Formula, Symmetry, Method, Remark, Mean atomic volume [Å^3/atom], expt.
Cd3ZnTe2S2, Cmm2, PET-MAD-S 1.6+D3(BJ) (machine-learned potential), -, 27.8, -
ThAs, Fm-3m, SCAN, -, 26.9, volume = 26.62 Å³/atom (diffraction)
elemental iron, Fm-3m, DFT-LDA, doubtful, 9.6, "Fe (Im-3m): volume = 11.70 Å³/atom (8 K, diffraction)"
GeSi3O8, Immm, PET-OMat-S+D3(BJ) (machine-learned potential), -, 8.3, -
MgCo6P4, P-6m2, DFT (PBE), -, 11.4, volume = 11.62 Å³/atom (diffraction)
SiC2N4, Pn-3m, WC, -, 21.3, -
IrCuAl2, P4/mmm, DFT (PBEsol), -, 13.1, -
rhombohedral tungsten(IV) sulfide, -, r2SCAN+D3(BJ), -, 18.0, volume = 17.74 Å³/atom (diffraction)
PtAg3Cu4, Cm, SevenNet-l3i5 (machine-learned potential), -, 14.7, -
R8 elemental tin, -, MACE-MPA-0 (machine-learned potential), doubtful, 32.7, Sn (I41/amd): volume = 27.05 Å³/atom (diffraction)
MgPdO2, R-3m, SevenNet-0 (machine-learned potential), -, 10.9, -
TiNbInC, P-6m2, DFT (PBE), -, 15.5, -
hexagonal GdH3O3, -, DFT (PBE), -, 9.2, volume = 9.00 Å³/atom (diffraction)
TiNbSi4, F222, PET-OMAD-S (machine-learned potential), -, 14.1, -
Pt2SSe3, P2/m, PBE+D3(BJ), -, 19.2, -
In2GaAl3N6, P31m, DFT (PBE), -, 12.5, -
Ag3NbS4, P-43m, PET-MAD-S 1.6+D3(BJ) (machine-learned potential), -, 27.2, -
BaPbSr2Hf4O12, P4/mmm, DFT (PBE), -, 14.3, -
SnGe2CSi8, Cm, PET-OMat-S (machine-learned potential), -, 20.0, -
fluorite-type PtIn2, -, DFT (PBEsol), -, 21.6, volume = 21.48 Å³/atom (diffraction)
Cd2P3I, C2/c, revPBE, -, 25.4, Cd2P3I (Cc): volume = 23.74 Å³/atom (diffraction)
AlScO3, R32, PW91, -, 10.3, AlScO3 (Pnma): volume = 9.30 Å³/atom (diffraction)
GaAl3N4, R-3m, SevenNet-0 (machine-learned potential), -, 8.6, -
B2NP, R3m, DFT (PBEsol), -, 8.7, -
TiGeO4, I4_1md, MACE-MPA-0 (machine-learned potential), -, 10.2, -
AgAl3, C2/m, MACE-MPA-0 (machine-learned potential), -, 16.6, -
ScAlBr4Cl2, P-1, PET-OMat-S (machine-learned potential), -, 26.7, -
α-germanium(II) telluride, -, DFT (PBE), -, 27.9, GeTe (Fm-3m): volume = 26.81 Å³/atom (diffraction)
RuPtAuCu, Pmm2, DFT (PBE), -, 15.0, -
hafnium trialuminide, Fmmm, r2SCAN meta-GGA, -, 16.8, -
rhodium aluminide, R-3m, DFT (PBE), -, 13.5, -
Pb5S2Se3, I4/mmm, MACE-MPA-0 (machine-learned potential), -, 29.1, -